Computed values

When the (11-20) face of rhombohedral ordered PbS0.8Se0.2 in R-3m, #166 (4.3 Å thick) is calculated with DFT (PBE), the VBM depth below vacuum is 4.8 eV. We ran DFT (PBEsol) on the (010) face of monoclinic Al5InP6 in Cm, #8 (5.9 Å thick) and found that its VBM depth below vacuum is 5.7 eV. We ran DFT (PBEsol) on the (11-20) surface of Ga3AlP3As in R3m (3.9 Å film) and found that its VBM depth below vacuum is 5.6 eV. We ran DFT-LDA on the (010) face of mohite (Cu2SnS3) (17.1 Å thick) and found that its VBM depth below vacuum is 5.1 eV. In the lab, Cu2SnS3 (Cc) shows an ionisation energy of 5.18 eV (powder, photoemission yield spectroscopy). We ran DFT (PBEsol) on the (10-10) face of wurtzite CdS in P63mc, #186 (10.7 Å thick) and found that its VBM depth below vacuum is 5.9 eV. Measurements on CdS (P63mc) find an ionisation energy of 7.26 eV (photoemission). When the (110) face of antifluorite Na2Se in Fm-3m, #225 (9.7 Å thick) is calculated with DFT-LDA, the VBM depth below vacuum is 4.8 eV. When the (110) surface of galena (PbS) in Fm-3m (4.2 Å film) is calculated with HSE06 hybrid DFT, the VBM depth below vacuum is 5.3 eV. In the lab, PbS (Fm-3m) shows an ionisation energy of 5 eV (photoemission threshold). When a sheet of monoclinic GeP in C2/m, #12 (thickness of 2 layers) is calculated with HSE06@PBE, the VBM depth below vacuum is 5.1 eV.